First-principles data

Q: What does r2SCAN meta-GGA give for Cu2MoO4 (Fddd)?
A: The depth of the electron polaron state below the conduction band minimum is 0.75 eV, the energy gain on self-trapping of an excess electron is 0.21 eV and the E_CBM − E_level for an electron self-trapped on molybdenum is 0.75 eV.

Task: estimate the r2SCAN meta-GGA result for neutral V_Cu in intermetallic Cu2Au7 (P-31m) (Cu-rich).
Answer: defect formation energy 0.45 eV

Task: estimate the r2SCAN meta-GGA result for intermetallic Li5CoIr3 (P-62m) (remark: the magnetic order is undecided).
Answer: magnetic moment 0.27 Bohr magnetons per atom

Task: estimate the r2SCAN+rVV10 result for Ni4Zr4Ge3Si (P-43m).
Answer: magnetic moment 0.00 Bohr magnetons per atom

Task: estimate the r2SCAN+rVV10 result for H_i in Rh4Sb3Te5 (R3).
Answer: binding energy of a single interstitial H atom -0.69 eV, volume occupied by a single inserted H atom 3.1 Å3 and change in total cell magnetisation on addition of one hydrogen atom 0.00 μB

Q: What does r2SCAN meta-GGA give for the cesium cadmium oxide Cs2Cd2O3 (P2_1/c)?
A: The magnetic moment is 0.00 Bohr magnetons per atom.

Q: What does r2SCAN+rVV10 give for NaHf6N7 (P-3m1)?
A: The crystal density is 11.76 g cm⁻³, the cohesive energy (E_coh) is 7.11 eV per atom and the DOS at the Fermi level is 0.173 per eV per atom.

Task: estimate the r2SCAN+rVV10 result for the titanium nitride Ti16N17 (P-3m1).
Answer: magnetic moment 0.00 Bohr magnetons per atom

Task: estimate the r2SCAN meta-GGA result for the yttrium germanide Y27Ge53 (C2).
Answer: average volume per atom 21.9 Å³ per atom

Q: What does r2SCAN meta-GGA give for intermetallic RhPdGa (Pnma)?
A: The modulus of rigidity (G) is 57 GPa and the Young's modulus E is 157 GPa.

Task: estimate the r2SCAN meta-GGA result for MgK2I2Br2 (I4/mmm).
Answer: calculated band gap 3.91 eV

Task: estimate the DFT (PBEsol) result for intermetallic Ti5Ga2 (P2_1/m).
Answer: magnetic moment 0.00 Bohr magnetons per atom

Q: What does r2SCAN+rVV10 give for the (001) surface of Ag2MgSiSe4 (I-42m)?
A: The surface energy per unit area is 0.40 J/m2.

Task: estimate the r2SCAN meta-GGA result for the palladium platinum boride Pd2PtB (C2/c).
Answer: ΔE_f -0.29 eV per atom

Task: estimate the r2SCAN+rVV10 result for the (0 0 1) facet of intermetallic Ti2MoHg (P4/mmm).
Answer: surface energy per unit area 1.77 J/m2

Q: What does HSE06, as a correction to r2SCAN+rVV10 give for the (1 1 0) facet of lithium cadmium aluminum telluride LiCd2AlTe4 (I-42m) (remark: about 0.4 eV less on a face of like energy)?
A: The HSE06 ionization potential of the most stable surface is 6.01 eV and the electron affinity (EA) from the HSE06 hybrid functional is 3.38 eV.

Task: estimate the r2SCAN+rVV10 result for VFeSb (F-43m).
Answer: modulus of rigidity (G) 52 GPa and Young's modulus E 126 GPa

Task: estimate the r2SCAN+rVV10 result for the (1 0 1) facet of BiOS (I4/mmm).
Answer: valence band maximum below the vacuum level 4.53 eV

Task: estimate the r2SCAN meta-GGA result for intermetallic MnCu4Sn (F-43m).
Answer: largest atomic magnetic moment 4.25 μB, magnetization 0.00 T, unsigned degree of spin polarisation at E_F 0.00 % and energy by which FM order is favored over the best competing order -53 meV per magnetic atom
In experiments on MnCu4Sn (F-43m), the ordered moment is 4.7 μB (for Mn, at 22 K, by neutron diffraction).

Q: What does r2SCAN+rVV10 give for the (10-13) surface of LiSr4BiTe3 (P-3m1) (remark: may be polar)?
A: The surface energy per unit area is 0.62 J/m2.

Q: What does r2SCAN meta-GGA give for the lutetium oxide Lu3O (P-3m1)?
A: The modulus of rigidity (G) is 37 GPa and the Young's modulus E is 93 GPa.

Q: What does r2SCAN meta-GGA give for magnesium sulfate (R-3c) (no spin)?
A: The crystal density is 2.76 g cm⁻³ and the cohesive energy (E_coh) is 4.77 eV per atom.
As measured, MgSO4 (orthorhombic, Cmcm) has a density of 2.96 g/cm³. As measured, MgSO4 (phase not stated) has a cohesive energy of 4.668 eV per atom (from formation enthalpy).

Q: What does an optimally tuned hybrid with spin-orbit coupling give for ScH2Br (P2_1/c)?
A: The calculated band gap is 3.58 eV.

Task: estimate the DFT (PBEsol) result for the molybdenum chromium arsenide Mo4CrAs4 (I4/m).
Answer: magnetic moment 0.00 Bohr magnetons per atom